At the r2SCAN level, TiFeRuAl in F-43m shows a formation energy of -0.55 eV/atom.

According to r2SCAN+rVV10, AsH$_4$NO$_2$ in #14 has a nearest neighbours (N–H) of 1.04 Å, a nearest neighbours (H–O) of 1.70 Å and a nearest neighbours (As–O) of 1.73 Å.

According to r2SCAN, Ba3GaSn3 in C2/m (remark: metallic, and in good metals electrons carry most of the heat) has a bulk over shear modulus of 1.68, a longitudinal sound speed of 3.13 km/s, a transverse sound speed of 1.80 km/s, a mean sound speed of 2.00 km/s, a Debye temperature of 181 K and a minimum lattice thermal conductivity of 0.35 W/(m K).

At the r2SCAN level, Bi$_5$O$_{12}$Ti$_2$ in #12 shows a density of 8.28 g/cm³.

At the r2SCAN level, Be$_8$Re$_3$W in #156 shows an interband ε2 (3 eV) of 20 and an interband ε2 (5 eV) of 13.

According to r2SCAN, BaCs$_2$O$_7$P$_2$ in #14 has a field gradient Vzz (Ba) of 4.36 ×10²¹ V/m², a field gradient's asymmetry (Ba) of 0.49, a quadrupole coupling size (Ba) of 24.9 MHz and a highest NQR line (Ba) of 13.0 MHz.

According to r2SCAN, As$_3$Sc$_{10}$Se$_3$ in #189 has a mean Bader basin volume (Sc) of 13.7 Å³, a mean Bader basin volume (As) of 29.5 Å³ and a mean Bader basin volume (Se) of 27.4 Å³.

At the r2SCAN + SOC level, BCa$_2$ClN$_2$ in #166 shows a r2SCAN gap with the coupling of 3.53 eV. In experiments on BCa2ClN2 (Pnma), the band gap is 3.99 eV (powder, diffuse reflectance).

At the r2SCAN level, Nb14RhPt in Cmmm shows an electrons per atom (filled shells, Nb 4d) of 4.2, a band centre from the Fermi level (filled shells, Nb 4d) of -1.86 eV, an electrons per atom (filled shells, Rh 4d) of 8.2, a band centre from the Fermi level (filled shells, Rh 4d) of -3.21 eV, an electrons per atom (filled shells, Pt 5d) of 8.7 and a band centre from the Fermi level (filled shells, Pt 5d) of -4.41 eV.

At the r2SCAN level, CuPt$_6$Sn in #123 shows a nearest neighbours (Pt–Cu) of 2.73 Å, a nearest neighbours (Pt–Pt) of 2.73 Å and a nearest neighbours (Pt–Sn) of 2.79 Å.

According to r2SCAN, CuNbRhTa in #47 has a permittivity at 633 nm (ε1) of -16 and a permittivity at 633 nm (ε2) of 26.

According to r2SCAN, AsCaIr$_2$Si in #129 has a volume of 17.4 Å³/atom.

At the r2SCAN level, InPd$_3$ in #221 shows a unscreened plasma energy of free electrons of 5.42 eV, a plasmonic quality −ε1/ε2 at 633 nm of 0.47, a sunlight absorbed by an opaque piece of 36 %, a daylight through a 10 nm film of 21 % and a mean interband ε2 from 800 to 2500 nm of 25.

At the r2SCAN+rVV10 level, C$_{16}$H$_{26}$Cl$_2$N$_2$O$_{16}$ in #2 shows a computed band gap of 3.04 eV.

At the r2SCAN level, C$_2$O$_6$RhTl in #148 shows a computed least direct gap with spin-orbit coupling of 2.19 eV.

According to r2SCAN, Fe$_2$Si$_7$U$_3$ in #65 has a computed band gap with spin-orbit coupling of 0.00 eV.